half-Heusler MgNiBi [F-43m], P = 1 GPa; r2SCAN; density of states within about 0.2 eV of the Fermi level 0.467 states/eV per atom; mean Fermi velocity 7.007 10⁵ m/s
β-Pd3Mg; revPBE (remark: doubtful); mean Fermi velocity 3.460 10⁵ m/s
SiGe [Imm2]; PBEsol; lattice constant a 3.922 Å; lattice constant b 3.924 Å; lattice constant c 27.62 Å; density 3.934 g/cm³; mean distance to the nearest neighbour 2.391 Å; shortest distance from Ge to its first shell of neighbours 2.395 Å
CdZnSe2 [P3m1], P = 2 GPa; PBEsol; lattice constant a 4.074 Å; lattice constant c 6.773 Å; density 5.728 g/cm³; mean distance to the nearest neighbour 2.465 Å; shortest distance from Se to its first shell of neighbours 2.414 Å; longest distance from Se to its first shell of neighbours 2.593 Å
PbFCl-type ZrOS, (001) plane strained biaxially by -1.5%; r2SCAN; hole mass (harmonic mean over directions) 0.500 m_e
ZrSi [P63/mmc], (0001) plane strained biaxially by +1.6%; PET-OMat-S (machine-learned potential); energy relative to the unstrained cell 5.398 meV/atom; mean in-plane stress, positive in tension 2.568 GPa
PtCrO2 [C2/m], +1.5% uniaxial strain along [001]; PBE; longest distance from Cr to its first shell of neighbours 1.988 Å; mean transverse strain -0.546 %
HfZrO4 [P-4m2]; r2SCAN+D3(BJ)+SOC; computed band gap 4.85 eV
CuInI4 [P-3m1]; PBE+D3(BJ); lattice constant a 4.090 Å; lattice constant c 26.13 Å; density 6.018 g/cm³; mean distance to the nearest neighbour 2.933 Å; shortest distance from Cu to its first shell of neighbours 2.806 Å; longest distance from Cu to its first shell of neighbours 2.808 Å
Pt3Zn3SnSb [Pmm2]; PBE; density of states within about 0.2 eV of the Fermi level 0.299 states/eV per atom
NaNbO3 [R3m]; PBE; computed band gap 2.48 eV [experiment: NaNbO3 (Pbcm): optical gap 3.5 eV (at an unstated temperature, by electron energy-loss spectroscopy, on a polycrystal)]
GaAl2Sb3 [Cc]; PBEsol; volume 29.1 Å³ per atom